- NaGeBiTe3 (P3m1, trigonal), +2% axial strain along [0001] at fixed cross-section: HSE computed E_gap 1.4 eV
- Pb3GeSe4 (R-3m), on the lattice of Pb3SnSe4: GGA-PBEsol computed E_gap 0.2 eV
- NbIr3Ga2 intermetallic (P4/mmm, tetragonal), under 5 GPa: r2SCAN-L computed E_gap 0.0 eV
- W3GaC2 (tungsten gallium carbide) (P6_3/mmc, hexagonal): WC computed E_gap 0.0 eV
- In2AlGaP2As2 (Ima2, orthorhombic): PBEsol+D3 computed E_gap 0.6 eV
- Na4Y2ScInTe8 (C2/m, monoclinic): LDA computed E_gap 0.0 eV
- beta-HgS (F-43m): WC computed E_gap 0.0 eV [observed: HgS (F-43m): optical gap 0.54 eV (film, absorption edge from transmission and reflection)]
- Nb7Pt (I4/mmm), on the lattice of V7Pt: SOGGA11 computed E_gap 0.0 eV
- MgHg2SeTe2 (Immm, orthorhombic): WC computed E_gap 0.0 eV
- AlNi intermetallic (C2/m, monoclinic), (001)-plane biaxial strain: +3%: HSE computed E_gap 0.0 eV [observed: unstrained AlNi (CsCl structure, Pm-3m): band gap 0 eV (metallic, no gap)]
- weberite-type Gd3NbO7 (C222_1, orthorhombic), under 15 GPa: GGA-PBEsol computed E_gap 2.2 eV
- YSc6InN8 (yttrium scandium indium nitride) (C2/m, monoclinic), (001)-plane biaxial strain: +1%: r2SCAN+rVV10 computed E_gap 0.8 eV
- C14H12O8S4 (P-1, triclinic), (001)-plane biaxial strain: -1%: HSE06+D3 computed E_gap 1.7 eV
- Cs2NaLi2Br5 (P1), P1 order: CAM-B3LYP computed E_gap 8.5 eV
- MgB2SiN4 (I-42m): DSH computed E_gap 5.0 eV
- YNbN2 (P63/mmc): HSE computed E_gap 0.4 eV
- WRu3CoSi5 (tungsten ruthenium cobalt silicide) (P4mm, tetragonal): vdW-DF-cx computed E_gap 0.0 eV
- PdCo3SiGe3 (Cm, monoclinic), (100)-plane biaxial strain: -2.4%: HSE computed E_gap 0.0 eV
- ordered MoS0.5Se1.5 (Pmm2, orthorhombic): rVV10 computed E_gap 0.7 eV
- Sr2RuMnO6 (strontium ruthenium manganese oxide) (I4/m, tetragonal): HSE (remark: not the ground state) computed E_gap 0.0 eV
- C3H3IO2 (Cmce, orthorhombic), under 0.5 GPa: PBEsol0 computed E_gap 4.3 eV
- β-InSe (P63/mmc), +3.6% shear strain between [1-100] and [11-20]: PBEsol+D3(BJ) computed E_gap 0.4 eV [observed: InSe (P63/mmc): band gap 1.34 eV (as the energy of the lowest free exciton, at 17 K, by optical absorption, on a single crystal)]
- CS2 (Pbcn, orthorhombic), under 2 GPa: HSE06+D3 computed E_gap 3.3 eV
- Mn2CoSi (manganese cobalt silicide) (I4/mmm, tetragonal): LDA computed E_gap 0.0 eV